Computed values

α-tungsten monoboride (space group No. 141) by r²SCAN -> near-Fermi-level density of states (DOS, window half-width ≈ 0.2 eV) 0.285 states/eV per atom
fluorite-type gold dialuminide, ε_[111] = -1%, uniaxial by LAK -> near-Fermi-level density of states (DOS, window half-width ≈ 0.2 eV) 0.294 states/eV per atom, mean Fermi velocity ⟨vF⟩ 11.21 10⁵ m/s, strain energy 0.908 meV/atom, uniaxial stress (tension positive) -1.555 GPa
orthorhombic PtNiSi2 (space group No. 26), under an applied pressure of 5 GPa by PBEsol -> mean atomic volume 13 A^3/atom
tetragonal In4GaPAs4 (space group No. 107) by PBE -> unit-cell parameter a 3.992 Å, lattice parameter c 28.28 Å, crystallographic density Dx 6.335 g/cm^3, ⟨dNN⟩ 2.744 Å
tetragonal Pb2HgSn2Te5 (space group No. 99) by r²SCAN -> crystallographic density Dx 7.793 g/cm^3, ⟨dNN⟩ 3.099 Å, unit-cell parameter a 4.448 Å, lattice parameter c 16.05 Å, mean bond length between the Hg site and its 6 nearest neighbours 3.114 Å
YHf2Zr (space group Pmm2) by r²SCAN -> vt (polycrystal) 2.371 km/s, θD from elastic constants 269.4 K
rhombohedral CrTiCN (space group No. 160), (0001) plane strained biaxially by +2% by PBEsol (remark: not the ground state) -> mean atomic volume 9 A^3/atom
CuAu-ordered GaAlN2, +2% (001) biaxial strain, out-of-plane dimension fixed by GW (G0W0 from PBE) -> calculated Eg (direct) 3.668 eV
rhombohedral Zr4VC5 (space group No. 166), (0001) plane strained biaxially by +0.75% by PBEsol -> unit-cell parameter a 3.262 Å, lattice parameter c 39.20 Å, crystallographic density Dx 6.565 g/cm^3, ⟨dNN⟩ 2.279 Å, shortest V–X distance (X in the first shell) 2.186 Å, first-shell V bond distance (max.) 2.186 Å
Cd3SSeTe (space group P3m1) by MACE-MPA-0 (machine-learned potential) (remark: without LO-TO splitting) -> top zone-centre optical mode 243 1/cm
rhombohedral BAl5N6 (space group No. 155) by LDA (remark: doubtful: it includes the strain energy of another functional's geometry) -> E_form -1.5 eV/atom
LiCuBr2 (space group P-4m2), -1.5% biaxial strain in the (001) plane by r2SCAN+D3(BJ) -> strain energy 0.801 meV/atom, mean in-plane stress (negative in compression) -0.378 GPa
monoclinic Ge2BiSbTe5 (space group No. 8) by MACE-MPA-0 (machine-learned potential) -> lowest optical-branch frequency at the BZ center (negative for an imaginary mode) -79.84 1/cm
hexagonal CdZnSe2 (space group No. 186), (0001) plane strained biaxially by +3% by vdW-DF-C09 -> harmonic mean of the directional hole effective masses 0.230 m0
BiI (space group P63/mmc) by r2SCAN+rVV10 -> near-Fermi-level density of states (DOS, window half-width ≈ 0.2 eV) 1.067 states/eV per atom, mean Fermi velocity ⟨vF⟩ 4.910 10⁵ m/s, E − E(C2/m) 855.3 meV/atom
hexagonal Li8GeO6 (space group No. 185), ε_[1-100] = +4.5%, uniaxial by LDA -> harmonic mean of the directional hole effective masses 2.240 m0, strain energy 6.890 meV/atom, uniaxial stress (tension positive) 5.474 GPa
tetragonal Na2TaNbO6 (space group No. 83), (001) plane strained biaxially by +2% by PBE -> strain energy 7.499 meV/atom, mean in-plane stress (negative in compression) 5.104 GPa
GeTe (germanium(II) telluride), freestanding sheet by HSE06 -> calculated Eg (direct) 1.165 eV
akimotoite (magnesium metasilicate) by LDA (remark: without LO-TO splitting) -> top zone-centre optical mode 793 1/cm; vs measured: highest zone-centre phonon = 802 cm⁻¹ (powder, 293 K, Raman spectroscopy)
AlBNP (space group P-6m2), -0.75% biaxial strain in the (0001) plane by HSE06@PBE -> calculated energy gap 1.2 eV
TiYO3 (space group P3m1), at 10 GPa by PBE -> unit-cell parameter a 3.454 Å, lattice parameter c 5.475 Å, crystallographic density Dx 5.424 g/cm^3, ⟨dNN⟩ 2.104 Å, shortest O–X distance (X in the first shell) 1.995 Å, first-shell O bond distance (max.) 2.878 Å
orthorhombic ZrTiN (space group No. 31) by PET-OMat-S (machine-learned potential) -> VRH shear modulus G 106.5 GPa, Hill Young's modulus EH 266.5 GPa, Poisson's ratio (Hill) 0.251, longitudinal sound velocity vl (polycrystalline) 7.360 km/s, vt (polycrystal) 4.246 km/s, θD from elastic constants 577.7 K
tetragonal SnSiO4 (space group No. 109) by PBEsol -> E_form -2.2 eV/atom
cubic MnFe (space group No. 221) by PET-OMat-S (machine-learned potential) -> longitudinal sound velocity vl (polycrystalline) 6.288 km/s, vt (polycrystal) 3.115 km/s, θD from elastic constants 466.9 K
Ga2AlP3 (space group P3m1), +2.4% biaxial strain in the (0001) plane, other dimensions held by PBE0@PBE -> calculated Eg (direct) 2.782 eV
AgAlO2 (space group Pna21), -2.4% biaxial strain in the (010) plane by PBEsol (remark: doubtful) -> low-frequency dielectric constant 9
SmNiFeSn2 (space group I-4m2) by r²SCAN -> near-Fermi-level density of states (DOS, window half-width ≈ 0.2 eV) 1.284 states/eV per atom, spin polarization near EF 36.89 %, highest spin moment of any atom 5.325 Bohr magnetons
GaAl3O6 (space group R3), -0.75% biaxial strain in the (11-20) plane by PBEsol -> electron band mass 0.38 m0
CuAgInSn (space group P3m1), +3% biaxial strain in the (10-10) plane by LDA -> near-Fermi-level density of states (DOS, window half-width ≈ 0.2 eV) 0.368 states/eV per atom, mean Fermi velocity ⟨vF⟩ 9.594 10⁵ m/s, strain energy 12.75 meV/atom, mean in-plane stress (negative in compression) 3.272 GPa
orthorhombic RuCoNi2Si8 (space group No. 65), (001) plane strained biaxially by +1.5% by PBE -> first-shell Si bond distance (max.) 3.027 Å, ε⊥ (normal to the (001) plane) -1.569 %
cubic perovskite rubidium tribromoplumbate by SevenNet-0 (machine-learned potential) -> mean atomic volume 43 A^3/atom
orthorhombic SiGe7 (space group No. 38), ε_[010] = +1%, uniaxial by PBE -> unit-cell parameter a 4.054 Å, unit-cell parameter b 8.190 Å, lattice parameter c 11.39 Å, crystallographic density Dx 4.711 g/cm^3, ⟨dNN⟩ 2.471 Å, shortest Ge–X distance (X in the first shell) 2.456 Å